Ag (Fm-3m), (111) surface, 7.2 Å film | DFT (PBE) | work function φ 4.6 eV; vs measured: work function = 4.6 eV (fcc, (111) face, 300 K, UPS secondary electron cutoff)
MgZn (Pmma) | DFT (PBEsol) | electronic DOS in a window of about ±0.4 eV centered on the Fermi energy 0.256 states/eV per atom